First-principles data

HSE06 predicts that BiSeBr (bismuth selenobromide) (space group Pnma, no. 62) has a computed smallest direct band-gap energy E_g,dir of 2.37 eV. In the lab, BiSeBr (Pnma) shows a smallest direct gap of 1.54 eV (film, room-temperature photoluminescence peak).
r2SCAN gives the (110) surface of Mg4FeRh5 (space group P4/mmm, no. 123) a workfunction of 4.35 eV.
r2SCAN predicts that RbBiS2 (space group R-3m, no. 166) has a static relative permittivity of 50.1.
r2SCAN predicts that the (001) surface of Na3LiMg4Al2(PO4)6 (space group C2, no. 5) (remark: perhaps lowered by a distortion) has a surface energy of 1.15 J m-2.
r2SCAN predicts that Nb8CuCd (space group P4mm, no. 99) has a volume per atom of 17.7 Å3/atom.
HSE06 predicts that hexagonal perovskite barium nickelate has a volume per atom of 13.2 Å3/atom. Experiment gives BaNiO3 (P63/mmc) a volume of 13.20 Å³/atom (diffraction).
HSE06 gives ZnBeTe2 (space group Pna21) a heat of formation of -0.55 eV atom⁻¹.
r2SCAN predicts that LiAgIn2Te4 (space group I-4, no. 82) has an elastic shear modulus of 13 GPa and a modulus of elasticity in tension of 34 GPa.
DD-RSH-CAM with spin-orbit coupling predicts that KCuMgSiS4 (space group Pc, no. 7) has a computed energy gap of 4.36 eV.
HSE06 gives Be3CoSe4 (space group P-43m) a computed energy gap of 2.66 eV.
r2SCAN predicts that the (214) surface of TaMo3 (space group P4/nmm, no. 129) has a workfunction of 3.98 eV.
r2SCAN predicts that Ge2Si (space group Cmcm) has a total magnetic moment per atom of 0.00 μ_B/atom.